formula & symmetry & case & experiment & functional & result \\
\hline
rhombohedral As₅In₈P₃ & R3m & neutral O at an interstitial site, calculated in a cell of 48 atoms & - & HSE12s & calculated largest energy gap near the Fermi level 0.751 eV; calculated electronic gap between occupied and empty levels 0.751 eV \\
orthorhombic O₃SrZr & Pmc2₁ & - & O3SrZr (Pnma): volume = 13.79 Å³/atom (diffraction) & r2SCAN & volume 14 A^3/atom \\